DFT results

D03 Fe₃Al, under biaxial strain of +2% in the (111) plane
functional: EAM (force field)
average volume per atom: 13 Å³ per atom

infinite-layer LaNiO₂, 15 GPa
functional: OFR2
average volume per atom: 12 Å³ per atom

monoclinic PtPd₂Zn₆ (space group C2/m)
functional: SevenNet-l3i5 (machine-learned potential)
average volume per atom: 15 Å³ per atom

GeO (space group Cmce)
functional: rev-vdW-DF2
average volume per atom: 15 Å³ per atom

orthorhombic Ni₂Al (space group Pnma)
functional: DFT (r2SCAN)
average volume per atom: 11 Å³ per atom

C13H6S12 (space group P-1)
functional: rVV10
average volume per atom: 15 Å³ per atom
experiment: volume = 15.35 Å³/atom (150 K, diffraction)

monoclinic C₆H₈N₂ (space group P2₁/c)
functional: rVV10
average volume per atom: 9 Å³ per atom
experiment: volume = 9.21 Å³/atom (296 K, diffraction)

L10 AuCu (space group P4/mmm), under biaxial strain of -1.5% in the (100) plane
functional: EAM (force field)
average volume per atom: 14 Å³ per atom
experiment: unstrained AuCu (P4/mmm): volume = 14.39 Å³/atom (diffraction)